| compound | symmetry | system | experimental value | theory | remark | result |
|---|---|---|---|---|---|---|
| Zn$_3$Sn$_2$SiP$_6$ | #5 | - | - | r2SCAN | without LO-TO splitting | maximum zone-center phonon frequency (no LO-TO splitting) 470 cm-1 |
| CaPd2Sn | R-3m | +4.5% uniaxial strain along [1-100] | - | MVS | - | near-Fermi-level density of states (DOS, window half-width ≈ 0.2 eV) 0.480 states/eV per atom; Fermi-surface average of v$_F$ 7.302 10⁵ m/s |
| ZrTeS4 | P2/m | - | - | MGGAC | - | harmonic mean of the directional hole effective masses 0.235 m_e |
| BeZnTe$_2$ | #115 | uniaxially strained by -0.8% along [110] | - | r2SCAN | - | volume 25.5 A^3/atom |
| Ag$_2$CdZrS$_4$ | #121 | (100) biaxial strain, ε = -0.5% | - | mBEEF | - | energy difference ΔE with respect to the unstrained lattice 0.228 meV atom⁻¹; mean in-plane normal stress in the tension-positive convention -0.203 GPa |
| W$_6$MoSn | #200 | - | - | HSE06 | - | Voigt-Reuss-Hill Poisson ratio ν$_{VRH}$ 0.323; longitudinal wave velocity of the polycrystalline aggregate 5.143 km s⁻¹; polycrystalline transverse sound velocity 2.627 km s⁻¹; Debye characteristic temperature from elastic data 345.4 K |
| TaB | Cmcm | +1.6% biaxial strain in the (001) plane, other dimensions held | - | TM | - | near-Fermi-level density of states (DOS, window half-width ≈ 0.2 eV) 0.224 states/eV per atom; Fermi-surface average of v$_F$ 6.329 10⁵ m/s; energy difference ΔE with respect to the unstrained lattice 12.32 meV atom⁻¹; mean in-plane normal stress in the tension-positive convention 10.76 GPa |
| Al3N2P | I-4m2 | - | - | HISS | - | Debye characteristic temperature from elastic data 768.4 K |
| Mg3Au2Cu | Cmmm | on the lattice of Mg3Ir2Cu | - | HSE06 | - | minimum optical phonon frequency ω$_{min}$ at the Γ point (imaginary modes negative) 58.39 cm-1 |
| Zn2GeO4 | Imma | - | - | PBEsol | - | formation energy -1.60 eV atom⁻¹ |
| La2GaAl2Sn | Amm2 | - | - | PBEsol | - | near-Fermi-level density of states (DOS, window half-width ≈ 0.4 eV) 0.518 states/eV per atom; ω$_{max}$(Γ) of the simulation cell 359.6 cm-1 |
| La2AsSe | R-3m | - | - | HSE06 | doubtful: it includes the strain energy of another functional's geometry | formation energy -2.07 eV atom⁻¹ |
| Ni$_5$Ag | #123 | - | - | EAM (force field) | - | arithmetic mean of the Voigt and Reuss shear moduli 52.90 GPa; Young's modulus (Voigt–Reuss–Hill average) 140.0 GPa; second-order elastic constant C$_{11}$ 227.8 GPa; second-order elastic constant C$_{12}$ 61.11 GPa; second-order elastic constant C$_{13}$ 111.7 GPa; second-order elastic constant C$_{33}$ 166.1 GPa |
| CuAlS2 | P63/mmc | +1.2% uniaxial strain along [11-20] | unstrained CuAlS2 (I-42d): static permittivity = 7.78 (average over crystal directions) | r2SCAN | - | low-frequency dielectric constant 9.3 |
| Ba$_5$Bi$_2$O$_2$ | #123 | - | - | HSE06 | - | formation energy -1.78 eV atom⁻¹ |
| NaLi2P | Fm-3m | - | - | r2SCAN | - | mass per unit volume 1.877 g/cm³; nearest-neighbor distance averaged over all atoms 2.691 angstrom; lattice parameter a 6.215 angstrom; ⟨d⟩ from the P site to its 8 NNs 2.691 angstrom |